First-principles data

With r²SCAN, we obtain for orthorhombic CaSiP2 (Fdd2) a volume of 21.8 Å³/atom.
With GGA-PBEsol, we obtain for W3MoC4 (P-6m2) a volume of 10.3 Å³/atom.
With r²SCAN+rVV10, we obtain for trigonal Lu2ZrN2 (P-3m1) a volume of 15.7 Å³/atom.
Measurements on CaBi2Ta2O9 (Cmc21) find a volume of 13.21 Å³/atom (diffraction). Calculations on CaBi2Ta2O9 (Cmc21) with r²SCAN yield a volume of 13.4 Å³/atom.
With HSE, we obtain for orthorhombic cesium hydroselenide (Cmc21) a volume of 32.9 Å³/atom.
Calculations on monoclinic Ag16PbCd8Si7Se24S8 (Cm) with HSEsol yield a volume of 24.4 Å³/atom.
With r²SCAN+rVV10, we obtain for rhombohedral Ca3LaAsTe2Se (R3m) a volume of 29.8 Å³/atom.
Calculations on Pb4Ti2Ta2O13 (C2221) with HSE yield a volume of 13.6 Å³/atom.
With r²SCAN, we obtain for Sc6Hf4C8Bi (R-3m) a volume of 14.9 Å³/atom.
With r²SCAN+D4, we obtain for monoclinic LiB22N22 (C2/m) a volume of 8.7 Å³/atom.
With HSE, we obtain for monoclinic Ca2Nd2Mn2O9 (P21/c) a volume of 11.9 Å³/atom.
Calculations on Rb2Cd2AsI3 (P-4m2) with r²SCAN+rVV10 yield a volume of 37.7 Å³/atom.
Calculations on trigonal Ba2Pt (P-3m1) with r²SCAN+rVV10 yield a volume of 44.6 Å³/atom.
With r²SCAN, we obtain for orthorhombic BeAl2SiO6 (Pnma) a volume of 8.0 Å³/atom.
Calculations on orthorhombic K2Li3GaSe4 (Ibam) with HSE yield a volume of 24.2 Å³/atom.
Measurements on Pt3Ga (P4/mbm) find a volume of 14.76 Å³/atom (diffraction). With r²SCAN, we obtain for L12 Pt3Ga (Pm-3m) a volume of 14.9 Å³/atom.
With r²SCAN, we obtain for orthorhombic BaSrZr8Tc6Bi2 (Pmma) a volume of 23.1 Å³/atom.
With r²SCAN, we obtain for monoclinic Ir2Ge5 (C2/c) a volume of 16.9 Å³/atom.
With r²SCAN+rVV10, we obtain for rhombohedral Rb3NaSrCl6 (R-3c) a volume of 30.8 Å³/atom.
Calculations on hexagonal Nb4ZnC2 (P63/mmc) with r²SCAN yield a volume of 14.4 Å³/atom.
Calculations on cubic LiTa3N4 (Pm-3m) with r²SCAN yield a volume of 10.1 Å³/atom.
Calculations on monoclinic CaMgSnSiP4 (Pc) with r²SCAN yield a volume of 24.1 Å³/atom.
Calculations on orthorhombic Al3SbAs2 (Imm2) with r²SCAN+rVV10 yield a volume of 24.7 Å³/atom.
When V2P4S13 (P-1) is measured, the volume is 23.14 Å³/atom (diffraction). With r²SCAN+rVV10, we obtain for triclinic V2P4S13 (P-1) a volume of 23.3 Å³/atom.
Calculations on BaTa5Ru4 (P4/nmm) with r²SCAN yield a volume of 21.6 Å³/atom.
Measurements on CaPdF6 (R-3) find a volume of 14.18 Å³/atom (diffraction). With r²SCAN, we obtain for rhombohedral CaPdF6 (R-3) a volume of 14.2 Å³/atom.
With GGA-PBEsol, we obtain for RhPdZnBi (Cmcm) a volume of 16.8 Å³/atom.
Experiment gives CaF2 (Fm-3m) a volume of 13.59 Å³/atom (diffraction). Calculations on hexagonal calcium difluoride (P-62m) with r²SCAN+rVV10 yield a volume of 12.0 Å³/atom.
With r²SCAN, we obtain for cubic Fe7Co (Im-3m) a volume of 11.5 Å³/atom.
Calculations on rhombohedral CaPoO3 (R-3) with PBE0 yield a volume of 15.6 Å³/atom.
Calculations on monoclinic Pb8RhTi15O39F (Cm) with r²SCANh yield a volume of 13.1 Å³/atom.
Calculations on trigonal Zn5Te4Se (P3m1) with r²SCAN+rVV10 yield a volume of 27.0 Å³/atom.